DFT results

CoPt6Ni5 (space group Cmmm), (010) surface, 5.7 Å film by r²SCAN → DOS within ~0.2 eV of EF 1.108 states/eV per atom, electron spin polarization in an energy window around EF -66.08 %, maximum local spin moment 2.241 μ_B
tetragonal BaSr4Zn (space group P4/mmm, #123), (110) face, 8.5 Å thick layer by PBEsol (remark: doubtful) → DOS within ~0.2 eV of EF 1.266 states/eV per atom
tetragonal Fe2B (space group I4/mcm, #140) by r²SCAN → DOS within ~0.2 eV of EF 0.464 states/eV per atom, electron spin polarization in an energy window around EF -52.81 %, maximum local spin moment 2.499 μ_B; vs measured: ordered moment 1.9 μB (tetragonal CuAl2-type, for Fe)
hexagonal RhPdAs (space group P-62m, #189), (10-10) face, 16.7 Å thick layer by HSE06 → DOS within ~0.2 eV of EF 0.204 states/eV per atom
tetragonal YCo2P2 (space group P4/nmm, #129), (100) face, 5.8 Å thick layer by r²SCAN → DOS within ~0.2 eV of EF 0.559 states/eV per atom, electron spin polarization in an energy window around EF -22.84 %, maximum local spin moment 1.408 μ_B
monoclinic Sr3Au4Cu2 (space group C2/m, #12), (110) face, 8.3 Å thick layer by r²SCAN → DOS within ~0.2 eV of EF 0.362 states/eV per atom
Hf2TiCrN4 (space group I-4m2), (100) surface, 8.8 Å film by r2SCAN+rVV10 → DOS within ~0.2 eV of EF 0.246 states/eV per atom, electron spin polarization in an energy window around EF 1.94 %, maximum local spin moment 3.110 μ_B
tetragonal CuInSn (space group P4_2/mmc, #131), (101) face, 10.9 Å thick layer by HSE06 → DOS within ~0.2 eV of EF 0.318 states/eV per atom
ScTa2Ga4, (101) film, about 13 Å thick (on the ordered crystal's own axes) by rMS-RPBEl → DOS within ~0.2 eV of EF 0.568 states/eV per atom
Ti4InGeC2 (space group P-6m2), (11-20) surface, 4.6 Å film by PBEsol → DOS within ~0.2 eV of EF 0.682 states/eV per atom
orthorhombic Mn3P (space group Cmcm, #63), (001) face, 5.2 Å thick layer by PBEsol (remark: not the ground state; doubtful) → DOS within ~0.2 eV of EF 1.018 states/eV per atom, electron spin polarization in an energy window around EF -12.31 %, maximum local spin moment 2.509 μ_B
rhombohedral CaPtAl2 (space group R3m, #160) by LDA+SOC → DOS within ~0.2 eV of EF 0.423 states/eV per atom, Fermi-surface average of vF 6.490 10⁵ m/s
tetragonal MgV2Ir3 (space group P4/mmm, #123) by BLYP → DOS within ~0.2 eV of EF 0.978 states/eV per atom
CaPtSn (space group P-62m) by PBEsol → DOS within ~0.2 eV of EF 0.444 states/eV per atom
tetragonal Pd5BiSe2 (space group I4/mmm, #139), nanosheet, layer count 2 by r2SCAN+SOC (remark: doubtful) → DOS within ~0.2 eV of EF 0.549 states/eV per atom
tetragonal W2IrRh (space group I4/mmm, #139) by rMS-RPBEl → DOS within ~0.2 eV of EF 0.431 states/eV per atom, Fermi-surface average of vF 7.485 10⁵ m/s